Simulation summary

beta-trisilicon tetranitride, (0001) surface plane, 7.3 Å film / PBE / electron affinity χ 3.91 eV [measured: Si3N4 (amorphous): electron affinity 2.1 eV]
Au2SrO4 (space group I4_1/a) / r2SCAN / lattice parameter along the a axis 6.220 Å / unit-cell parameter c 10.21 Å [measured: a = 6.182, c = 10.17 Å (diffraction)]
Sc2AlN3 (space group P-3m1), (10-10) surface, 8.0 Å film / vdW-DF (remark: doubtful: it includes the strain energy of another functional's geometry) / surface energy per unit area 3.15 J/m2
TiSc2SiO7 (space group Cm), (010) surface plane, 4.3 Å film / HSE06 / IP 6.36 eV
ZnCd5P2As2 (space group Cmmm) / PET-OMat-S (machine-learned potential) / formation energy -0.01 eV/atom
Pb3SnI8 (space group P2/m) / PBE+D3(BJ) / lowest optical phonon frequency at Γ (imaginary shown as negative) 19.69 cm^-1 / mean electronic dielectric constant ε∞ 6.171 / long-wavelength index of refraction (isotropic average) 2.484
Li (elemental lithium) (space group Im-3m), neutral lithium self-interstitial (Li_i), 54-atom cell, from the pure elements / PET-OMat-S (machine-learned potential) / defect formation enthalpy ΔHf 0.65 eV
InGaY2N4 (space group R-3m), (11-20) surface plane, 8.4 Å film / r2SCAN / IP 3.87 eV